Computed values

rock-salt LiBr, at 6 GPa
functional: PET-MAD-S 1.6 (machine-learned potential)
volume: 17.6 Å³ per atom
experiment: LiBr (Fm-3m) at ambient pressure: volume 20.81 Å³/atom (diffraction)

ScNb$_{2}$VB$_{4}$ (Pm)
functional: SevenNet-0 (machine-learned potential)
volume: 11.3 Å³ per atom

RbLaS₂ (R3̄m, No. 166), -1% biaxial strain in the (0001) plane
functional: PET-OMat-S (machine-learned potential)
volume: 30.7 Å³ per atom
experiment: unstrained RbLaS2 (R-3m): volume 30.54 Å³/atom (293 K, diffraction)

ordered Mg$_{0.25}$Zn$_{0.75}$O (Cc), -1% biaxial strain in the (001) plane
functional: LDA
volume: 11.3 Å³ per atom

tetragonal CsErSe₄ (P4/nbm, No. 125)
functional: PBEsol
remark: not the ground state
volume: 28.2 Å³ per atom

orthorhombic GeS (Pnma), -2% uniaxial strain along [001]
functional: LDA
volume: 18.7 Å³ per atom
experiment: unstrained GeS (Pnma): volume 20.48 Å³/atom (diffraction)

ordered Ga$_{0.5}$Al$_{0.5}$P (P3m1)
functional: LDA
volume: 20.0 Å³ per atom

Ge$_{3}$N$_{2}$ (R3m)
functional: PET-MAD-S 1.6 (machine-learned potential)
volume: 14.0 Å³ per atom

LiF (Fm-3m)
functional: PBEsol
volume: 8.0 Å³ per atom
experiment: volume 8.17 Å³/atom (diffraction)

Ta$_{3}$Mo$_{3}$N$_{4}$ (P4mm), +1% uniaxial strain along [110]
functional: PBE
volume: 11.8 Å³ per atom

RbW$_{2}$O$_{6}$ (Fm-3m)
functional: PET-OMAD-S (machine-learned potential)
volume: 13.0 Å³ per atom

Pb3SnTe4 (P4/mmm)
functional: PBE
volume: 34.8 Å³ per atom

HfZr3C2N2 (Cm)
functional: PBE
volume: 12.5 Å³ per atom

ordered W$_{0.25}$Mo$_{0.75}$S$_{2}$ (Pm)
functional: r2SCAN+D3(BJ)
volume: 18.2 Å³ per atom

ordered Ge$_{0.4}$Si$_{0.6}$C (P3m1), -1.5% biaxial strain in the (0001) plane
functional: PBEsol
volume: 10.8 Å³ per atom

InGa$_{2}$As$_{2}$P (P3m1)
functional: PBE
volume: 24.7 Å³ per atom

Al$_{5}$B$_{2}$As$_{7}$ (R3m)
functional: r2SCAN
volume: 20.3 Å³ per atom

W3Mo3Co7 (R3m), +1% uniaxial strain along [0001]
functional: EAM (force field)
volume: 13.7 Å³ per atom

Zr$_{4}$Co$_{7}$Ge$_{6}$ (Im-3m), +1.2% biaxial strain in the (111) plane
functional: SevenNet-0 (machine-learned potential)
volume: 14.7 Å³ per atom

In$_{7}$P$_{4}$As$_{3}$ (Cm), +2.4% biaxial strain in the (001) plane
functional: GFN1-xTB (tight binding)
volume: 27.9 Å³ per atom

HfNbTi2O8 (Pm)
functional: MACE-MPA-0 (machine-learned potential)
volume: 11.7 Å³ per atom

Mg2Zn5O7 (Cm), +2.4% biaxial strain in the (001) plane
functional: SevenNet-0 (machine-learned potential)
volume: 12.7 Å³ per atom

PtNi$_{2}$Al$_{3}$ (Fmm2), +2.4% uniaxial strain along [100]
functional: r2SCAN
volume: 13.5 Å³ per atom

wurtzite MgS (P63mc)
functional: PBE
volume: 23.1 Å³ per atom
experiment: MgS (Fm-3m): volume 17.61 Å³/atom (diffraction)